DFT results

formula, space group, case, method, result, experimental value
TiAl3-type Ga3Nb, -, -, PBEsol, a-axis length 3.773 Å; c 8.677 Å; ρ_calc 8.120 g cm⁻³; ⟨dNN⟩ 2.668 Å; d_min(Ga–first shell) 2.668 Å; maximum first-shell bond length around gallium 2.875 Å, a = 3.79 Å (TiAl3 type (DO22))
GeBiSb3Te7, "P3m1, #156", (0001) plane strained biaxially by +1%, rev-vdW-DF2, a-axis length 4.368 Å; c 23.48 Å; ρ_calc 6.590 g cm⁻³; ⟨dNN⟩ 3.055 Å; d_min(Te–first shell) 3.017 Å; maximum first-shell bond length around tellurium 3.272 Å, -
6H-SiC, P63mc, +1% biaxial strain in the (0001) plane, PBEsol, a-axis length 3.111 Å; c 15.08 Å; ρ_calc 3.159 g cm⁻³; ⟨dNN⟩ 1.893 Å; d_min(Si–first shell) 1.891 Å; maximum first-shell bond length around silicon 1.902 Å, "unstrained SiC (6H, P63mc): a = 3.081, c = 15.117 Å, density = 3.211 g/cm³ (293 K)"
AlInPAs, "Pmm2, #25", -, PBEsol, a-axis length 4.065 Å; lattice parameter b 4.091 Å; c 5.771 Å; ρ_calc 4.287 g cm⁻³; ⟨dNN⟩ 2.450 Å, -
MoYSe3, "P3m1, #156", -, PBE+D3(BJ), a-axis length 3.947 Å; c 9.523 Å; ρ_calc 5.451 g cm⁻³; ⟨dNN⟩ 2.555 Å; d_min(Y–first shell) 2.735 Å; maximum first-shell bond length around yttrium 2.896 Å, -
Sn2SSe, "R-3m, #166", (10-10) plane strained biaxially by -1%, PBE, a-axis length 4.229 Å; c 20.41 Å; ρ_calc 5.545 g cm⁻³; ⟨dNN⟩ 2.941 Å; d_min(Se–first shell) 3.005 Å; maximum first-shell bond length around selenium 3.012 Å, -
Ti2CN, "P4/mmm, #123", -, PBEsol, a-axis length 3.003 Å; c 4.249 Å; ρ_calc 5.276 g cm⁻³; ⟨dNN⟩ 2.124 Å; d_min(Ti–first shell) 2.124 Å; maximum first-shell bond length around titanium 2.124 Å, -
Pb2ZrTiO6, Amm2, +0.75% biaxial strain in the (001) plane, PBEsol, a-axis length 4.051 Å; lattice parameter b 8.068 Å; c 8.281 Å; ρ_calc 7.970 g cm⁻³; ⟨dNN⟩ 2.044 Å; d_min(Pb–first shell) 2.442 Å, -
Ni3CrMg6O12, "R32, #155", -, PBE+U, a-axis length 8.863 Å; c 10.09 Å, -
CuAu-ordered Ga2AsSb, -, -, PBEsol, a-axis length 4.166 Å; c 5.898 Å; ρ_calc 5.453 g cm⁻³; ⟨dNN⟩ 2.524 Å, -
TaNbO5, Pm, -0.75% biaxial strain in the (001) plane, PBEsol, a-axis length 3.811 Å; lattice parameter b 3.827 Å; c 6.809 Å; ρ_calc 6.156 g cm⁻³; ⟨dNN⟩ 1.910 Å; d_min(Nb–first shell) 1.868 Å, -
Mo3W, "P2/m, #10", (001) plane strained biaxially by -3%, PBEsol, a-axis length 2.639 Å; lattice parameter b 4.305 Å; c 5.344 Å; ρ_calc 13.06 g cm⁻³; ⟨dNN⟩ 2.639 Å; d_min(W–first shell) 2.639 Å, -
M'-type TaYO4, -, (001) plane strained biaxially by +0.8%, PBE, a-axis length 5.189 Å; lattice parameter b 5.584 Å; c 5.308 Å; ρ_calc 7.255 g cm⁻³; ⟨dNN⟩ 1.993 Å; d_min(O–first shell) 1.890 Å, "TaYO4 (M' monoclinic, P2/c): a = 5.295, b = 5.46, c = 5.108 Å (300 K, P2/a setting, powder XRD, on the paper's own axes), density = 7.55 g/cm³ (lightly doped phosphor)"
ZrSiO4, "F-43m, #216", -, PBE, a-axis length 8.293 Å; ρ_calc 2.135 g cm⁻³; ⟨dNN⟩ 1.689 Å, "ZrSiO4 (zircon, I41/amd): density = 4.6 g/cm³ (298 K)"
LiBO2, "P21/c, #14", -, PBEsol, a-axis length 5.847 Å; lattice parameter b 4.368 Å; c 6.405 Å; ρ_calc 2.232 g cm⁻³; ⟨dNN⟩ 1.499 Å; interaxial angle β in the conventional cell 115.1 °, "a = 5.853, b = 4.346 Å (monoclinic, infinite BO2 chains, single crystal, P2_1/c setting, single-crystal XRD, on the paper's own axes), density = 2.18 g/cm³"
stibiocolumbite (SbNbO4), -, (001) plane strained biaxially by +1%, r2SCAN, a-axis length 5.622 Å; lattice parameter b 4.982 Å; c 11.86 Å; ρ_calc 5.571 g cm⁻³; ⟨dNN⟩ 1.924 Å; d_min(Sb–first shell) 2.020 Å, "SbNbO4 (Pna21): a = 5.557, b = 4.932, c = 11.795 Å (diffraction, on the paper's own axes); unstrained SbNbO4 (stibiocolumbite, Pna21): density = 5.68 g/cm³"
Ti3CaBa2O9, "P4/mmm, #123", -, PBE, a-axis length 3.986 Å; c 11.95 Å; ρ_calc 5.269 g cm⁻³; ⟨dNN⟩ 2.139 Å, -
VAuF6, "P42/mcm, #132", -, PBE+U, a-axis length 4.923 Å; c 9.404 Å, -
hexagonal La2O2S, -, -2.4% uniaxial strain parallel to [0001], PBEsol, a-axis length 4.045 Å; c 6.707 Å; ρ_calc 5.974 g cm⁻³; ⟨dNN⟩ 2.486 Å; d_min(La–first shell) 2.360 Å; maximum first-shell bond length around lanthanum 2.414 Å, "unstrained La2O2S (hexagonal, P-3m1): a = 4.062, c = 6.943 Å, density = 5.81 g/cm³"
In2PSb, "R3m, #160", -0.75% uniaxial strain parallel to [0001], r2SCAN, a-axis length 4.409 Å; c 21.54 Å; ρ_calc 5.252 g cm⁻³; ⟨dNN⟩ 2.628 Å; d_min(P–first shell) 2.550 Å; maximum first-shell bond length around phosphorus 2.650 Å, -
ZrHfO4, "C2/m, #12", (010) plane strained biaxially by -0.5%, PBE, a-axis length 11.90 Å; lattice parameter b 3.622 Å; c 6.214 Å; ρ_calc 8.406 g cm⁻³; ⟨dNN⟩ 2.196 Å; d_min(Hf–first shell) 2.194 Å, -
In2Sc2YN5, "Imm2, #44", (001) plane strained biaxially by -0.8%, PBEsol, a-axis length 3.252 Å; lattice parameter b 4.611 Å; c 16.29 Å; ρ_calc 6.505 g cm⁻³; ⟨dNN⟩ 2.260 Å; d_min(In–first shell) 2.293 Å, -
NbNaSeS, "P-6m2, #187", -, LDA, a-axis length 3.409 Å; c 14.36 Å; ρ_calc 5.217 g cm⁻³; ⟨dNN⟩ 2.585 Å; d_min(Na–first shell) 2.765 Å; maximum first-shell bond length around sodium 2.857 Å, -
TaNbCN, Pmm2, -, PBE, a-axis length 2.873 Å; lattice parameter b 3.013 Å; c 5.193 Å; ρ_calc 11.07 g cm⁻³; ⟨dNN⟩ 2.248 Å, -
Zn3MgSSe3, "Pm, #6", (001) plane strained biaxially by +1%, r2SCAN, a-axis length 8.100 Å; lattice parameter b 4.047 Å; c 11.16 Å; ρ_calc 4.441 g cm⁻³; ⟨dNN⟩ 2.431 Å; d_min(S–first shell) 2.356 Å, -
NaGe5, "P-421m, #113", -, r2SCAN, a-axis length 5.618 Å; c 7.847 Å; ρ_calc 5.178 g cm⁻³; ⟨dNN⟩ 2.540 Å; d_min(Na–first shell) 2.764 Å; maximum first-shell bond length around sodium 3.250 Å, -
Li3La, Fm-3m, -, r2SCAN, a-axis length 7.516 Å; ρ_calc 2.498 g cm⁻³; ⟨dNN⟩ 3.255 Å; closest interatomic contact involving lanthanum 3.255 Å, -
AlGaSe3, "C2/m, #12", (001) plane strained biaxially by +2%, PBE, a-axis length 16.77 Å; lattice parameter b 3.935 Å; c 7.414 Å; ρ_calc 4.652 g cm⁻³; ⟨dNN⟩ 2.488 Å; d_min(Al–first shell) 2.558 Å, -
Y3ScIn4Al4N12, P3m1, -, PBEsol, a-axis length 6.414 Å; c 7.741 Å; ρ_calc 6.304 g cm⁻³; ⟨dNN⟩ 2.202 Å, -
PdPtSi2, "Pmc21, #26", -1% uniaxial strain parallel to [001], r2SCAN, a-axis length 3.548 Å; lattice parameter b 6.056 Å; c 5.545 Å; ρ_calc 9.969 g cm⁻³; ⟨dNN⟩ 2.425 Å; d_min(Pd–first shell) 2.444 Å, -
HfSn2GeN4, "Cm, #8", -, PBE, a-axis length 9.531 Å; lattice parameter b 5.898 Å; c 5.336 Å; ρ_calc 7.148 g cm⁻³; ⟨dNN⟩ 1.998 Å; interaxial angle β in the conventional cell 122.5 °, -
NbTaAsP, "Imm2, #44", (001) plane strained biaxially by -1%, PBE, a-axis length 3.357 Å; lattice parameter b 3.381 Å; c 11.73 Å; ρ_calc 9.475 g cm⁻³; ⟨dNN⟩ 2.554 Å; d_min(As–first shell) 2.603 Å, -